Simulation summary

* Bi2TbO4I (space group P4/mmm, No. 123): PBE shear elastic modulus 35 GPa, Young's modulus of elasticity 89 GPa
* CsMg2Mn2As3 (space group P4mm): r2SCAN volume 25 Å^3/atom
* Bi3O2Se3 (space group I4/mmm): HSE06 calculated minimum direct energy gap 0.91 eV
* Mn2Sb6Se11 (space group P-3m1, No. 164): r2SCAN+rVV10 total magnetic moment per atom 0.0 μ_B/atom
* Ni2Cu3S12 (space group P2/m, No. 10): r2SCAN+rVV10 formation energy from the elements -0.2 eV atom⁻¹
* Ni4BeAl2Si (space group P1), no spin: r2SCAN density 6.15 g cm⁻³, cohesion energy 4.84 eV atom⁻¹, total density of states (TDOS) at EF 0.246 per eV per atom
* ReNBr3 (space group P-1, No. 2): r2SCAN+rVV10 bulk modulus K 18 GPa
* B2O3 (space group C2, No. 5): r2SCAN+rVV10 volume 9 Å^3/atom; vs measured: B2O3 (P3121): volume 9.05 Å³/atom (diffraction)